Calculated properties

r2SCAN+rVV10 predicts that ZrTi2S6 (P-31m) has a density of 3.41 g/cm³, an energy above competing phases of 18 meV/atom and a cohesive energy of 5.40 eV/atom. When V2MoO8 (Cmm2) is measured, the volume is 13.18 Å³/atom (diffraction). DFT (r2SCAN) gives V₂MoO₈ (Pmmn) a volume of 13.3 Å³/atom. G0W0 with spin-orbit coupling predicts that Na3As (P63/mmc) has a calculated band gap of 1.15 eV. linear response in PBEsol gives HfSiS (P4/nmm) an electron-phonon coupling λ of 0.15. hybrid DFT (HSE06) predicts that CaAu₂Cl₄ (I4/mcm) has a net moment of 0.00 μB/atom. DFT (r2SCAN) gives Ca₃Sn₂Se₅ (R3̄m) a least direct gap in r2SCAN, from whose bands the model starts of 0.89 eV. As measured, AgBiP2S6 (P-1) has a band gap of 1.7 eV (powder, 295 K, diffuse reflectance). DD-r2SCANH with spin-orbit coupling gives AgBiP₂S₆ (P312) a calculated band gap of 2.51 eV. DFT (r2SCAN) gives KCu8Se8 (Cmmm) a net moment of 0.00 μB/atom. DFT (r2SCAN) gives LiBa₄Au₂ (P3m1) an energy of formation of -0.48 eV/atom. Experimentally, KIO2F2 (Pca21) has a refractive index of 1.597 (at 1064 nm, greatest principal value). r2SCAN, of the electrons alone, at long wavelengths predicts that potassium difluoroiodate (Pca2₁) has a birefringence of 0.092 and a refractive index of 1.653. r2SCAN+rVV10 predicts that bismuth diselenide (C2/m) has a calculated band gap of 0.17 eV. Experiment gives ZrOS (cubic, P213) a density of 4.87 g/cm³. hybrid DFT (HSE06) predicts that tetragonal ZrOS (P4/nmm) has a calculated least direct gap of 1.60 eV, a density of 5.68 g/cm³ and an energy above competing phases of 27 meV/atom.